Simulation summary

NiCs₂O₂ in I4/mmm (ε_biax = -0.8% in the (001) plane) was studied in PBEsol, where its volume per atom equals 25.1 A^3/atom.
Within PBEsol, InBSb₂ in P4̄m2 ([001] axis strained uniaxially by -1.5%) is found to have a volume per atom of 25.3 A^3/atom.
ordered Ge₀.₅Si₀.₅N in P3m1 was studied in PET-OMat-S+D3(BJ) (machine-learned potential), where its volume per atom equals 13.0 A^3/atom.
Within MACE-MPA-0 (machine-learned potential), WNb6 in Fmmm is found to have a volume per atom of 17.9 A^3/atom.
Within PBEsol, GaScYN₃ in I4mm is found to have a volume per atom of 12.0 A^3/atom.
B27 FeB was studied in PBE, where its volume per atom equals 8.0 A^3/atom. As measured, it has a volume of 8.23 Å³/atom (300 K, diffraction).
ordered Ta₀.₅Nb₀.₅C in R3̄m was studied in PBE, where its volume per atom equals 11.2 A^3/atom.
AlCuNi in Imm2 was studied in PET-OMat-S (machine-learned potential), where its volume per atom equals 12.1 A^3/atom.
Ni₃PdSi₄ in Pm was studied in PBEsol, where its volume per atom equals 12.5 A^3/atom.
CrAgSSe in R3m (3 GPa) was studied in MACE-MPA-0 (machine-learned potential), where its volume per atom equals 19.4 A^3/atom.
BiAuNi₂ in Fm3̄m was studied in BLYP, where its volume per atom equals 17.6 A^3/atom.
MnFe2Co4Ni5 in Pmmm (at 12 GPa) was studied in r²SCAN+rVV10 (remark: doubtful), where its volume per atom equals 10.3 A^3/atom.
Within PBEsol, beta-quartz GeO₂ is found to have a volume per atom of 16.4 A^3/atom. As measured, GeO2 (P42/mnm) has a volume of 9.26 Å³/atom (diffraction).
Within PET-OMat-S (machine-learned potential), PdAg in P3m1 (ε_biax = -1.2% in the (112̄0) plane) is found to have a volume per atom of 16.3 A^3/atom.
Within GFN1-xTB (tight binding), NiCoSi₄ in P4/mmm ([001] axis strained uniaxially by -0.75%) is found to have a volume per atom of 14.1 A^3/atom.
MoSSe in P3̄m1 was studied in PBE+D3(BJ), where its volume per atom equals 18.5 A^3/atom.
PdSi in Pmmn was studied in r2SCAN, where its volume per atom equals 14.2 A^3/atom. When PdSi (Pnma) is measured, the volume is 14.65 Å³/atom (diffraction).
Within MACE-MPA-0 (machine-learned potential), fcc Ag is found to have a volume per atom of 18.0 A^3/atom. In the lab, it shows a volume of 17.05 Å³/atom (293 K, diffraction).
GaAl2Sb2As in Imm2 was studied in MACE-MPA-0 (machine-learned potential), where its volume per atom equals 27.7 A^3/atom.
Within PET-OMat-S (machine-learned potential), ordered Hf₀.₅Zr₀.₅N in P6̄m2 is found to have a volume per atom of 11.9 A^3/atom.
Within PET-OMat-S (machine-learned potential), NaTl-type CdLi is found to have a volume per atom of 19.2 A^3/atom.
InBNSb in P3m1 (ε_biax = +0.75% in the (112̄0) plane) was studied in PBE, where its volume per atom equals 17.9 A^3/atom.
β-SnF₂ in P2₁2₁2₁ was studied in rev-vdW-DF2, where its volume per atom equals 17.6 A^3/atom. When SnF2 (P212121) is measured, the volume is 18.11 Å³/atom (diffraction).
Within LDA, rock-salt BaS (3 GPa) is found to have a volume per atom of 29.4 A^3/atom. When BaS (Fm-3m) at ambient pressure is measured, the volume is 32.58 Å³/atom (diffraction).
Within SevenNet-l3i5 (machine-learned potential), Pt₂Mn₅Re in P4/mmm (remark: doubtful: it relaxed to a cell whose proportions differ from the given one's by over 8%) is found to have a volume per atom of 13.7 A^3/atom.
Within r2SCAN, antifluorite Mg2Sn in Fm-3m is found to have a volume per atom of 25.7 A^3/atom. Experiment gives Mg2Sn (Fm-3m) a volume of 25.80 Å³/atom (diffraction).
Within MACE-MPA-0 (machine-learned potential), ZnHgSeTe in P2 (ε_biax = +1.5% in the (001) plane) is found to have a volume per atom of 27.8 A^3/atom.
Zr₂HfS₆ in P3̄m1 was studied in PET-MAD-S 1.6+D3(BJ) (machine-learned potential), where its volume per atom equals 22.6 A^3/atom.
rhombohedral Sb in R3̄m was studied in PET-OMat-S (machine-learned potential), where its volume per atom equals 32.0 A^3/atom. Measurements on Sb (R-3m) find a volume of 29.96 Å³/atom (4 K, diffraction).
Ti₂Ba₂Se₃Te₃ in P6̄m2 (2 GPa) was studied in PBE, where its volume per atom equals 28.3 A^3/atom.
ZnCdMgO₃ in P3m1 was studied in PBE, where its volume per atom equals 13.7 A^3/atom.
Within PBE, Ni₅Fe in P3̄m1 is found to have a volume per atom of 11.0 A^3/atom.